| Formula | Space group | System | Method | Remark | Result | lab value |
|---|---|---|---|---|---|---|
| CdCoMgO3 | P3m1 | - | MACE-MPA-0 (machine-learned potential) | - | Hill shear modulus 26.99 GPa; E_VRH 74.61 GPa; elastic stiffness c11 144.8 GPa; elastic stiffness c12 82.31 GPa; elastic stiffness c13 84.24 GPa; elastic stiffness c33 161.5 GPa | - |
| AlAsInP | P3m1 | - | PET-OMAD-S (machine-learned potential) | - | enthalpy of formation -0.3 eV per atom | - |
| BrPRu2S2 | P21 | (001)-plane biaxial strain: +2.25%, cell clamped out of plane | LDA | doubtful: the average over energy may be far from the value at the Fermi level itself, and can even change the other way | density of states N(E) averaged over approximately EF ± 0.4 eV 0.234 states/eV per atom | - |
| Hf3Mo2WC3N3 | P31m | -1% biaxial strain in the (0001) plane | PBEsol | - | strain along the (0001) plane normal 0.316 % | - |
| Au2Se4SiZn | I-4 | - | PBEsol | - | enthalpy of formation -0.2 eV per atom | - |
| B2 ruthenium aluminide | - | ε_biax = -3% in the (001) plane | PBEsol | without LO-TO splitting | highest Γ-point phonon frequency 350 cm-1 | - |
| AlGaIn2Sb4 | Cm | - | PBE | - | Debye temperature from elastic constants 220.6 K | - |
| L12 NbCo3 | Pm-3m | at 7.5 GPa | LDA | - | V/N 11 Å³/atom | - |
| Ge2Sn3O10 | Cmmm | - | PBE | - | enthalpy of formation -1.6 eV per atom | - |
| Mo3N4W | P-3m1 | - | LDA | - | V/N 10 Å³/atom | - |
| WTiS4 | Imma | at 5 GPa | GFN1-xTB (tight binding) | - | theoretical electronic band gap 0.0 eV | - |
| Al8Pt3Ti | C222 | - | EAM (force field) | doubtful: it relaxed to a cell whose proportions differ from the given one's by over 8% | frequency of the lowest Γ-point optical mode (negative values denote imaginary frequencies) -69.55 cm-1 | - |
| wurtzite aluminum antimonide | - | - | PET-OMat-S (machine-learned potential) | - | Hill shear modulus 28.14 GPa; E_VRH 70.38 GPa; energy relative to zinc blende 3.63 meV atom⁻¹ | AlSb (F-43m): shear modulus 31.9 GPa, Young's modulus 83 GPa (polycrystal, 298 K) |
| face-centered cubic iridium | - | - | PBEsol | - | density of states N(E) averaged over approximately EF ± 0.2 eV 0.905 states/eV per atom; Fermi-surface average of vF 7.937 10⁵ m/s; melting temperature 2560 K | melting point 2719 K (CRC Handbook value) |
| cubic yttrium oxide | Ia-3 | (001)-plane biaxial strain: -3%, cell clamped out of plane | PET-OMAD-S (machine-learned potential) | - | E(ε) − E(0) 28.06 meV atom⁻¹; mean in-plane stress σ∥ (positive = tensile) -10.89 GPa | - |
| PdRuSi2 | P21 | - | r²SCAN | - | theoretical electronic band gap 0.0 eV | - |
| arsenic trisulfide | C2/m | - | MACE-MPA-0+D3(BJ) (machine-learned potential) | - | V/N 22 Å³/atom | As2S3 (P21/c): volume 23.14 Å³/atom (diffraction) |
| Hf2Ru3Si3V | Amm2 | - | optB88-vdW | - | net magnetic moment μ 0.1 μ_B/atom | - |
| HfSi4Ti | F222 | - | optB86b-vdW | - | V/N 15 Å³/atom | - |
| WTaSe2Te2 | P-6m2 | -0.8% uniaxial strain along [1-100] | rev-vdW-DF2 | - | density of states N(E) averaged over approximately EF ± 0.2 eV 0.552 states/eV per atom; E(ε) − E(0) 0.726 meV atom⁻¹; stress along the uniaxial loading direction (positive for tension) -1.070 GPa | - |
| BaTe3Zr | Pnma | - | PBEsol | - | Hill shear modulus 21.48 GPa; E_VRH 54.27 GPa; ν_VRH 0.263; longitudinal sound velocity vl (polycrystalline) 3.246 km/s; isotropic aggregate VS 1.840 km/s; Debye temperature from elastic constants 191.9 K | - |
| NbPt6Si6 | P6/mmm | at 10 GPa | SCAN | - | V/N 14 Å³/atom | - |
| Mo2Nb | I4/mmm | - | PBE | - | frequency of the lowest Γ-point optical mode (negative values denote imaginary frequencies) 188.6 cm-1 | - |
| Al3AsGa3P5 | P3m1 | ε_biax = -0.5% in the (0001) plane | GFN1-xTB (tight binding) | - | E(ε) − E(0) 0.483 meV atom⁻¹; mean in-plane stress σ∥ (positive = tensile) -0.744 GPa | - |
| HgMgS2 | P-4m2 | - | WC | - | V/N 24 Å³/atom | - |
| MgCdZn2O4 | Pmm2 | -1% biaxial strain in the (100) plane | r²SCAN | doubtful | hole eff. mass (directional harmonic avg.) 0.765 mₑ | - |
| NbRu6Ta | P4/mmm | ε_biax = +0.75% in the (100) plane | PBEsol | - | lattice parameter c 7.736 Å; D_calc 12.71 g/cc; ⟨dNN⟩ 2.720 Å; shortest bond length from Ru to its first coordination sphere 2.720 Å; first-shell Ru bond distance (max.) 2.742 Å; strain along the (100) plane normal -0.893 % | - |
| BeSe2Zn | P3m1 | - | PET-OMat-S+D3(BJ) (machine-learned potential) | - | V/N 20 Å³/atom | - |
| Ag2In2Sn | Cm | - | LDA | - | density of states N(E) averaged over approximately EF ± 0.2 eV 0.367 states/eV per atom | - |
| 4H-SiC | P63mc | started as P63mc | PET-OMat-S (machine-learned potential) | - | relative energy vs. the P3m1 polymorph 1.53 meV atom⁻¹ | - |
| Pt2GeSi | Pmc21 | - | MACE-MPA-0 (machine-learned potential) | - | Hill shear modulus 52.47 GPa; E_VRH 142.4 GPa | - |
| AlBP2 | P3m1 | same cell size and shape as GaBP2 | LDA (VWN) | - | theoretical minimum direct band gap 1.244 eV | - |